First-principles data

BaPb3O4 (No. 107), +0.75% uniaxial strain along [100]; MN15; theoretical E_gap 4.2 eV
PoTe3Se8 (No. 5); HSE06+D3(BJ); theoretical E_gap 1.0 eV
isoferroplatinum (FePt3); r²SCAN (remark: not the ground state); atomic volume 15 A^3/atom; vs lab value: volume 14.42 Å³/atom (diffraction)
HfPdGa (P-6m2); HSE; minimum optical phonon frequency ω_min at the Γ point (imaginary modes negative) 97.81 cm⁻¹
SrBi2ZrO6 (No. 146), at 4 GPa; r²SCAN; atomic volume 15 A^3/atom
HgAlGaSe2 (No. 12); r²SCAN; atomic volume 28 A^3/atom
WMoS4 (No. 187), +4.5% biaxial strain in the (0001) plane, other dimensions held; N12-SX; theoretical E_gap 0.5 eV; vs lab value: unstrained WMoS4 (alloy, P63/mmc): band gap 1.4 eV (photoluminescence at ambient conditions)
LaNi2PC (No. 63); PET-MAD-S 1.6 (machine-learned potential) (remark: without LO-TO splitting); top zone-centre optical mode 772 cm⁻¹
MgZrIrTl (F-43m); SCAN; ΔE_f -0.4 eV/atom
KHgF (No. 129); r²SCAN (remark: without LO-TO splitting); top zone-centre optical mode 231 cm⁻¹
xenon dichloride (No. 139); rVV10; elastic stiffness constant C11 6.96 GPa; elastic stiffness constant C12 9.27 GPa; elastic stiffness constant C13 -1.69 GPa; elastic stiffness constant C33 38.48 GPa; elastic stiffness constant C44 0.19 GPa
CaBiO2Cl (No. 63); MVS; m_h* (harmonic average over directions) 2.159 m₀
Pb2Sn2Se3Te (No. 8); HSE; average distance d_avg from Se to the 6 nearest atoms 3.082 Å
AgAuICl (No. 8); WC; m_h* (harmonic average over directions) 1.278 m₀
B3PAsSb (No. 156); PBEsol+D3(BJ); m_h* (harmonic average over directions) 0.265 m₀
Na8SF6 (No. 148); r²SCAN; theoretical E_gap 3.5 eV